First-principles data

CaYS2 in R-3m, rhombohedral, Pb substituting for Ca, substituted fraction x = 1/7; PBEsol; D(E) averaged from about 0.4 eV below to about 0.4 eV above EF: 0.349 states/eV per atom
WMoSeTe3, neutral Mo-on-W antisite in a sheet, 36-atom cell; PBEsol (remark: doubtful); ionization potential (IP): 5.06 eV
La3Ag5Zn6 in C2/m, monoclinic, neutral Zn vacancy (6-fold site), 28-atom supercell; HSE06; D(E) averaged from about 0.4 eV below to about 0.4 eV above EF: 0.509 states/eV per atom
MgCu5O8 in I-4m2, tetragonal, Ag substituting for Cu (4-fold site), substituted fraction x = 1/10; r2SCAN (remark: not the ground state; doubtful: the cells may be in different spin or electronic states, so their differences needn't come from the stated change); D(E) averaged from about 0.4 eV below to about 0.4 eV above EF: 0.337 states/eV per atom; degree of spin polarisation around EF: 62.77 %; net spin magnetization integrated over the cell: 14 Bohr magnetons
Ti6CoCu in I4/mmm, tetragonal; PBEsol; D(E) averaged from about 0.2 eV below to about 0.2 eV above EF: 0.970 states/eV per atom; G_VRH: 57.78 GPa; modulus of elasticity (Hill average): 152.2 GPa; stiffness matrix element C11: 206.9 GPa; stiffness matrix element C12: 101.4 GPa; stiffness matrix element C13: 116.2 GPa
NaCl-type neptunium monosulfide; MVS; magnetization M: 1.75 μ_B/atom
Cd3S2Te in P3m1, trigonal, (11-20) face, film thickness 4.3 Å; HISS+SOC; calculated Eg: 3.25 eV
Hf2Nb2CN3 in P2/m, monoclinic, (110) face, film thickness 13.3 Å; r2SCAN; work function Φ: 3.70 eV
Hf2CoAl3 in P6_3/mmc, hexagonal, neutral antisite Al on the Hf sublattice, 36-atom supercell; HSE06; D(E) averaged from about 0.4 eV below to about 0.4 eV above EF: 0.398 states/eV per atom; degree of spin polarisation around EF: 8.97 %; net spin magnetization integrated over the cell: 11.14 Bohr magnetons; largest atomic spin magnetic moment: 1.692 Bohr magnetons
Ba3LaO4 in C2/m, neutral N interstitial, 32-atom cell, from the pure elements; MACE-MPA-0 (machine-learned potential); defect formation energy: -0.49 eV
chalcopyrite BeGeN2, (110) face, film thickness 5.9 Å; HSE12; calculated Eg: 3.87 eV [experimental value: bulk BeGeN2 (Pmc21): band gap 4.9 eV (powder, diffuse reflectance)]
BaGa2Se4 in Cccm; TASK; electron effective mass m*: 0.41 m₀
MnPt2Ag in P4/mmm, tetragonal, neutral antisite Pt on the Ag sublattice, 32-atom cell, μi = μi(pure element); HSE06 (remark: doubtful: it includes the strain energy of another functional's geometry); defect formation energy: 0.02 eV
PbAt2 in R-3m, rhombohedral; HISS+SOC; calculated smallest valence-to-conduction band gap at the same k-point: 0.830 eV
Ti2RuSi2 in P4/mbm, tetragonal, (100) face, film thickness 12.3 Å; N12 (remark: doubtful: it includes the strain energy of another functional's geometry); surface energy σ: 2.81 J/m2
NaTl3Cu4Te2O12 in C2/m, monoclinic; PBEsol+DMFT (remark: not the ground state); max. long-lived d moment (PM state): 0.873 Bohr magnetons; largest instantaneous d-shell moment m_inst: 0.948 Bohr magnetons
MgCdSSe in Cm, monoclinic, neutral Se vacancy (next to 3 Cd and 1 Mg), 36-atom supercell; r2SCAN; mean radial displacement of the defect's first coordination shell (positive outward): -0.356 Å; largest displacement of a host atom: 0.634 Å
Zr3TiTe8 in R-3m, rhombohedral; HSE06+D3(BJ) (remark: doubtful); D(E) averaged from about 0.4 eV below to about 0.4 eV above EF: 0.187 states/eV per atom
V2NbMoTe8 in Pmm2, orthorhombic, Hf substituting for vanadium (site 1 of 2), substituted fraction x = 1/4; r²SCAN+rVV10; unit-cell parameter a: 3.671 Å; b lattice parameter: 13.72 Å; unit-cell edge length c: 6.352 Å; ⟨dNN⟩ (dopant site, 6-fold coordination): 2.823 Å; relative change in volume per atom: 1.906 %
MnPd2O6 in P-31m, trigonal, free-standing 2D crystal, number of layers: 1; PBEsol+SOC; ionization potential (IP): 7.57 eV
Ag3Sn in Imm2, orthorhombic, (100) face, film thickness 4.7 Å; PBEsol; calculated Eg: 0.00 eV [experimental value: bulk Ag3Sn (Pmmn): band gap 0 eV (a metal, no gap)]
CuPdBiSe3 in P212121, (001) surface, 13.3 Å film; HSE12; calculated Eg: 1.68 eV
Hf2VTe6 in C2/m, monoclinic, free-standing 2D crystal, number of layers: 1; r2SCAN; work function Φ: 5.31 eV
AgCuO2 in P6_3/mmc, hexagonal, neutral Ag vacancy, 32-atom cell, μi = μi(pure element); r²SCAN+rVV10 (remark: doubtful: it includes the strain energy of another functional's geometry); defect formation energy: 1.73 eV